Calculated properties

- CaCo2Si2 in I4/mmm: PET-OMat-S (machine-learned potential) volume per atom 15.0 A^3/atom
- Cd2SeTe in Pmm2: r2SCAN meta-GGA volume per atom 31.9 A^3/atom
- CdSiN2 in I-42d: vdW-DF volume per atom 12.5 A^3/atom
- Sc2PbS4 in R-3m: r2SCAN+rVV10+SOC volume per atom 22.7 A^3/atom; vs experiment: Sc2PbS4 (Pnma): volume = 21.40 Å³/atom (diffraction)
- WMoF10 in P-1: DFT-LDA volume per atom 12.1 A^3/atom
- delta-SnAu: BLYP volume per atom 26.2 A^3/atom; vs experiment: volume = 22.35 Å³/atom (diffraction)
- LaScCS in R3m: MS-PBEl volume per atom 19.4 A^3/atom
- Mo5Sc in C2/m, at 12 GPa: OFR2 volume per atom 15.2 A^3/atom
- BiAgBaSeS2 in Pm: r2SCAN meta-GGA volume per atom 27.5 A^3/atom
- Zn4YCa in F-43m: PET-OMat-S (machine-learned potential) volume per atom 19.7 A^3/atom
- ZnCdMgSe2S in C2: PET-OMAD-S (machine-learned potential) volume per atom 24.3 A^3/atom
- CuZrGe2 in P4/nmm: r2SCAN+D3(BJ)+SOC volume per atom 16.2 A^3/atom
- RhMo2Nb2Ta in I4mm, at 4 GPa: r2SCAN+SOC volume per atom 16.2 A^3/atom
- Mg2ScPd3 in P4/mmm, +3% uniaxial strain along [110]: r2SCAN+SOC volume per atom 16.7 A^3/atom
- Bi4Te4SeS in P2/m: GFN1-xTB (tight binding) (remark: doubtful: it relaxed to a cell whose proportions differ from the given one's by over 8%) volume per atom 27.8 A^3/atom
- Rb3CuI2 in Immm, +1% biaxial strain in the (001) plane: r2SCAN+D3(BJ)-ATM volume per atom 48.1 A^3/atom
- CuNb8 in I4/mmm: GFN1-xTB (tight binding) volume per atom 18.5 A^3/atom
- Mg2Hf2Zr in I4/mmm: HSE06 hybrid DFT volume per atom 22.6 A^3/atom
- ReCaF6 in R-3: DFT (PBEsol) (remark: doubtful: this method may have relaxed the cell to another structure than the given one) volume per atom 18.1 A^3/atom
- Al3BN2P2 in P-4m2: rev-vdW-DF2 volume per atom 13.1 A^3/atom
- CaAg2 in Imma: MACE-MPA-0 (machine-learned potential) volume per atom 24.0 A^3/atom; vs experiment: volume = 23.05 Å³/atom (diffraction)
- Pb3SnSeTe3 in P4/mmm, +1% biaxial strain in the (001) plane: DFT-LDA volume per atom 31.6 A^3/atom
- Mg2BN2Br in C2/c, at 4 GPa: LAK volume per atom 14.8 A^3/atom
- ScSbTi4O11 in Cm: r2SCAN meta-GGA volume per atom 12.0 A^3/atom
- Sc2SbBi in P6_3/mmc, at 2 GPa: r2SCAN+SOC volume per atom 25.7 A^3/atom
- CuSeO3 in P-1, at 4 GPa: rVV10 (remark: not the ground state) volume per atom 12.8 A^3/atom; vs experiment: CuSeO3 (P21/c) at ambient pressure: volume = 13.36 Å³/atom (diffraction)
- GaLi2 in Cmcm: DFT-LDA volume per atom 14.2 A^3/atom; vs experiment: volume = 15.83 Å³/atom (diffraction)
- Ba2HFI2 in P-4m2: optB88-vdW volume per atom 28.9 A^3/atom
- InGaS3 in Cmc21, -1% uniaxial strain along [100]: r2SCAN+D3(BJ)-ATM volume per atom 22.3 A^3/atom
- GaPdCr4S8 in F-43m: PET-OMat-S (machine-learned potential) volume per atom 18.0 A^3/atom
- hexagonal diamond Si, -1.5% (10-10) biaxial strain: DFT-LDA volume per atom 19.5 A^3/atom; vs experiment: unstrained Si (Fd-3m): volume = 20.02 Å³/atom (diffraction)
- WC-type NbN in P-6m2, -1% uniaxial strain along [11-20]: r2SCAN meta-GGA volume per atom 10.8 A^3/atom; vs experiment: unstrained NbN (P-6m2): volume = 10.44 Å³/atom (diffraction)